cesium cerium plutonium sulfide Cs2Ce2PuS6 in C2/m, monoclinic / r2SCAN+rVV10 / volume per atom: 32.9 Å3/atom
strontium nickel copper silicide SrNiCuSi in R3m, rhombohedral / r²SCAN / volume per atom: 18.9 Å3/atom
Ba3ZnSi2 in P21/c / r²SCAN / volume per atom: 37.7 Å3/atom
BaGe2Te4 in I4/m, tetragonal / r2SCAN+rVV10 / volume per atom: 34.5 Å3/atom
CeB2O4Br in P-1, triclinic / r2SCAN+U / volume per atom: 13.9 Å3/atom
CrPO2 in P2/c, monoclinic / r2SCAN+U / volume per atom: 11.1 Å3/atom
Mn2I3Br3 in Pm, monoclinic / r2SCAN+U+rVV10 / volume per atom: 31.8 Å3/atom
La-Pt-Cu-Al compound LaPt2CuAl in I-4m2, tetragonal / r²SCAN / volume per atom: 19.1 Å3/atom
L12-ordered IrMn3 / r²SCAN / volume per atom: 13.9 Å3/atom
NpCs2Br5Cl in I4mm, tetragonal / r2SCAN+rVV10 / volume per atom: 36.0 Å3/atom
calcium cobalt silicide CaCoSi2 in P21/m, monoclinic / r²SCAN / volume per atom: 16.4 Å3/atom
La-Co-Ga compound La5Co5Ga in Cmcm, orthorhombic / r²SCAN / volume per atom: 21.9 Å3/atom
PbTlPS4 in Pnma, orthorhombic / r2SCAN+rVV10 / volume per atom: 25.0 Å3/atom [experiment: volume = 25.05 Å³/atom (293 K, diffraction)]
GaLi3GeO5 in Pna21, orthorhombic / r²SCAN / volume per atom: 10.6 Å3/atom
MgSc2CSb in P4/mmm, tetragonal / r²SCAN / volume per atom: 18.0 Å3/atom
potassium barium neptunium telluride K2BaNpTe4 in P2/m, monoclinic / r2SCAN+rVV10 / volume per atom: 39.3 Å3/atom